HSE06 hybrid DFT predicts that trirutile MgBi2O6 has a theoretical band gap of 1.04 eV. In the lab, it shows a band gap of 1.66 eV (trirutile, powder, UV-Vis diffuse reflectance).
r2SCAN meta-GGA gives Ti5Al2Ga2CaN10 (space group P3m1) a theoretical band gap of 0.00 eV.
r2SCAN meta-GGA predicts that Zn2Ac (space group Imma) has a theoretical band gap of 0.00 eV.
HSE06+D3 predicts that LuTmO3 (space group R-3) (remark: 4f levels left out) has a theoretical band gap of 6.07 eV.
r2SCAN meta-GGA gives WReSi2 (space group P-6m2) a theoretical band gap of 0.00 eV.
G0W0 with spin-orbit coupling predicts that BAsO3 (space group Cc) has a theoretical band gap of 7.47 eV.
r2SCAN+rVV10 gives ZnCaNI (space group Pbca) a theoretical band gap of 2.53 eV.
G0W0 with spin-orbit coupling gives B4AsP3 (space group I-42m) a theoretical band gap of 2.05 eV.